First-principles data

## fluorite-type TiH2
TPSS results
atomic volume: 7.1 Å³/atom
experimental value: volume 7.25 Å³/atom (diffraction)

## γ-brass Zn8Ag5, uniaxial strain ∥ [111]: +3%
DFT-PBEsol results
atomic volume: 15.3 Å³/atom
experimental value: unstrained Zn8Ag5 (I-43m): volume 15.62 Å³/atom (diffraction)

## W5Si3 in I4/mcm, uniaxial strain ∥ [001]: +1%
DFT (LDA) results
atomic volume: 14.1 Å³/atom

## NaCl in P63/mmc, wurtzite-type initial configuration
DFT-PBE results
orientationally averaged electronic relative permittivity ε_r,∞: 2.177
zero-frequency electronic refractive index (directional average): 1.476
double refraction (n_e − n_o): 0.030
experimental value: NaCl (Fm-3m): electronic permittivity 2.34; NaCl (rock salt, Fm-3m): refractive index 1.52 (at 2000 nm)

## SnWS2Se2 in P3m1
DFT (LDA) results
N(E) within ~0.2 eV of E_F: 0.275 states/eV per atom

## Zn6K2O7 in P42/mnm
SevenNet-l3i5 (machine-learned potential) results
atomic volume: 13.7 Å³/atom
experimental value: Zn6K2O7 (P42nm): volume 13.20 Å³/atom (diffraction)

## NbTaK2O6 in Fm-3m
DFT-PBE results
atomic volume: 13.1 Å³/atom

## rhombohedral BaTiO3 in R3m, +1.5% shear strain between [0001] and [11-20]
PBEsol0 results
computed band gap: 4.63 eV
experimental value: unstrained BaTiO3 (P4mm): band gap 3.1 eV (powder, diffuse reflectance)

## CdBi2 in I4/mmm, fixed Bi2Pd cell
DFT (LDA) results
lowest q = 0 optical phonon frequency ν_opt (minus sign if imaginary): 38.83 cm-1

## Ni2IrGeSi2 in Pm
vdW-DF-cx results
formation enthalpy: -0.39 eV atom⁻¹

## TiZrPtS6, sheet
DFT-r2SCAN results
computed band gap: 1.17 eV

## AlAuSSe in P3m1
PBE+D3(BJ) results
formation enthalpy: -0.37 eV atom⁻¹

## Al3AsSb2 in Imm2, -3% biaxial strain parallel to (001), zero out-of-plane strain
DFT-PBE results
lowest q = 0 optical phonon frequency ν_opt (minus sign if imaginary): 58.45 cm-1

## Zn2Cd4S5Te in P3m1, at 0.5 GPa
DFT-PBE results
remark: without LO-TO splitting
top zone-centre optical mode: 314 cm-1

## MgBaLi4Si2 in Pmm2, under biaxial strain of -3.6% in the (100) plane
DFT-PBEsol results
atomic volume: 19.3 Å³/atom

## TiScN2 in Pmmn, uniaxial strain ∥ [010]: -2%
DFT (LDA) results
N(E) within ~0.2 eV of E_F: 0.291 states/eV per atom

## HgSnSeTe in Pmm2, uniaxial ε_[010] = +4.5%, ε_⊥ = 0
DFT-r2SCAN results
N(E) within ~0.2 eV of E_F: 0.184 states/eV per atom
mean carrier speed at the Fermi energy: 6.379 10⁵ m/s
energy relative to the unstrained structure: 15.27 meV per atom
axial stress under uniaxial loading (tensile positive): 3.363 GPa

## Ti3ZrSi3Ge in Pm, under biaxial strain of +3.6% in the (001) plane
DFT-PBEsol results
N(E) within ~0.2 eV of E_F: 0.392 states/eV per atom
energy relative to the unstrained structure: 31.59 meV per atom
average in-plane normal stress (+ tensile, − compressive): 8.884 GPa

## Rh3EuGe7 in R-3c
PBE+U results
unit cell dimension a: 7.986 Å
cell parameter along the c axis: 21.01 Å
experimental value: a = 7.892, c = 20.718 Å (single crystal, single-crystal X-ray diffraction)

## diamond-cubic Ge in Fd-3m
DFT-PBE results
remark: without LO-TO splitting
top zone-centre optical mode: 275 cm-1
experimental value: highest zone-centre phonon 300.6 cm⁻¹ (diamond, Raman)

## simple cubic As
optB88-vdW results
mean carrier speed at the Fermi energy: 15.89 10⁵ m/s

## ZnPbSeTe in P3m1
DFT-PBE results
computed band gap: 0.66 eV

## MnBiO3 in R3m
DFT-PBE results
atomic volume: 13.0 Å³/atom

## IrRhO4 in Cmmm, uniaxial strain ∥ [001]: -0.8%
DFT-r2SCAN results
N(E) within ~0.2 eV of E_F: 0.492 states/eV per atom